Simulation summary

Bi₃Y₄Sb [Pm3̄m], +1.5% shear strain between [110] and [001]
functional: DFT-PBE
remark: without LO-TO splitting
highest optical phonon frequency at Γ: 150 cm^-1

GaSc₅Y₂N₈ [P4/mmm], +2% biaxial strain in the (001) plane
functional: DFT-r2SCAN
elastic strain energy: 10.61 meV/atom
average in-plane stress (tensile positive): 6.713 GPa

BaGeCl4 [P4/nmm]
functional: DFT (LDA)
conduction-band effective mass: 0.48 mₑ

In2GaN3 [Cm], -1% biaxial strain in the (010) plane
functional: PET-MAD-S 1.6 (machine-learned potential)
volume: 13.9 Å^3/atom

PtRu₉ [P6̄m2], at 4.5 GPa
functional: LDA (VWN)
near-Fermi-level density of states (DOS, window half-width ≈ 0.2 eV): 0.852 states/eV per atom

SnGeRhVTe₆, 2D sheet
functional: optB86b-vdW
remark: doubtful: it includes the strain energy of another functional's geometry
heat of formation: -0.06 eV per atom

VTiSiGe [Pm], -1.6% biaxial strain in the (010) plane
functional: DFT (LDA)
near-Fermi-level density of states (DOS, window half-width ≈ 0.2 eV): 0.721 states/eV per atom
mean Fermi velocity ⟨vF⟩: 3.191 10⁵ m/s

CaIrO3-type Ga₂O₃
functional: PBE+D3
theoretical smallest direct gap: 1.412 eV
experiment: Ga2O3 (β, C2/m): smallest direct gap = 4.9 eV (ARPES)

rock salt HfC [Fm3̄m]
functional: MACE-MPA-0 (machine-learned potential)
isotropic aggregate VP: 6.678 km/s
S-wave velocity of the polycrystalline material: 4.037 km/s
ΘD (elastic): 571.3 K
experiment: Debye temperature = 461 K (NaCl type, 298 K, diffraction, X-ray Debye-Waller factors)

Co₂W [Fd3̄m]
functional: DFT-r2SCAN
near-Fermi-level density of states (DOS, window half-width ≈ 0.2 eV): 0.994 states/eV per atom
spin polarization around the Fermi energy: -22.52 %
maximum atom-resolved spin moment: 1.901 μ_B

SrPt2As2 [P4/nmm], +1.5% uniaxial strain along [100]
functional: DFT-PBEsol
remark: doubtful: the k-mesh, or the interpolation on it, may be too coarse
near-Fermi-level density of states (DOS, window half-width ≈ 0.2 eV): 0.605 states/eV per atom

O3-CoLiO₂
functional: MACE-MPA-0 (machine-learned potential)
volume: 8.5 Å^3/atom
experiment: volume = 8.04 Å³/atom (298 K, diffraction)

Ga4AlAs3Sb2 [Cm]
functional: DFT-PBE
heat of formation: -0.27 eV per atom

CoIrSi₂ [Pmc2₁]
functional: PET-OMat-S (machine-learned potential)
remark: without LO-TO splitting
highest optical phonon frequency at Γ: 436 cm^-1

Sc2YN3 [P-3m1]
functional: DFT-PBE
volume: 12.6 Å^3/atom

TaP [I41md], -4.5% uniaxial strain along [100]
functional: DFT-PBEsol
lowest zone-center optical phonon frequency (negative if imaginary): 142.3 cm^-1

Al₃In₂CuO₈ [Cm]
functional: DFT-PBE
magnetic moment per atom: 0.01 μB/atom

Zn₁₇Th₂ [R3̄m]
functional: MACE-MPA-0 (machine-learned potential)
volume: 16.6 Å^3/atom
experiment: volume = 16.35 Å³/atom (diffraction)

ZnMgY₄S₈ [F4̄3m], +0.75% uniaxial strain along [111]
functional: DFT-r2SCAN
a: 11.06 Å
density ρ: 3.442 g/cm^3
average nearest-neighbor distance ⟨dNN⟩: 2.526 Å
shortest Mg–neighbor distance in the first coordination shell: 2.476 Å
d_max from Mg to its first coordination shell: 2.483 Å
avg. transverse strain εT: -0.214 %

Ti4C3N [R-3m]
functional: DFT-PBE
near-Fermi-level density of states (DOS, window half-width ≈ 0.2 eV): 0.207 states/eV per atom

GeSiO4 [Cc], -1.6% biaxial strain in the (001) plane
functional: DFT-PBE
conduction-band effective mass: 0.56 mₑ

PtSSe, 2D sheet, -0.8% biaxial strain in its plane
functional: DFT-PBE
theoretical smallest direct gap: 1.703 eV

CoIr2NiSi4 [Pm], at 12 GPa
functional: SCAN
theoretical band gap: 0.00 eV

SnGe₂S₃ [I4/mmm]
functional: SevenNet-0 (machine-learned potential)
volume: 22.5 Å^3/atom

TaCrN₂ [Cm], on the lattice of CrMoN2
functional: DFT-PBEsol
average nearest-neighbor distance ⟨dNN⟩: 1.983 Å
mean bond length between the Ta site and its 5 nearest neighbours: 2.093 Å

NbTaY₂O₈ [C2], -2% biaxial strain in the (001) plane
functional: DFT-PBEsol
remark: doubtful
conduction-band effective mass: 1.50 mₑ

Tl₃AsSe₂S [Cm], at 2 GPa
functional: DFT-PBEsol
volume: 25.4 Å^3/atom

Sn2GePb [P-4m2]
functional: DFT-r2SCAN
volume: 33.5 Å^3/atom

NiCoFe [Imm2], +2% biaxial strain in the (001) plane
functional: DFT-PBE
a: 2.523 Å
unit cell dimension b: 3.648 Å
lattice parameter c: 7.478 Å
density ρ: 8.369 g/cm^3
average nearest-neighbor distance ⟨dNN⟩: 2.483 Å
shortest Fe–neighbor distance in the first coordination shell: 2.481 Å

Mg [Im-3m]
functional: DFT-PBE
density ρ: 1.773 g/cm^3
average nearest-neighbor distance ⟨dNN⟩: 3.092 Å
a: 3.571 Å
mean bond length between the Mg site and its 8 nearest neighbours: 3.092 Å
experiment: Mg (P63/mmc): density = 1746 kg/m³ (293 K)

Sn2PbSeTe2 [P-3m1]
functional: PET-OMAD-S (machine-learned potential)
heat of formation: -0.36 eV per atom

W₃NbSe₈, 2D sheet, on the lattice of NbW3S8
functional: DFT-PBE
near-Fermi-level density of states (DOS, window half-width ≈ 0.2 eV): 0.415 states/eV per atom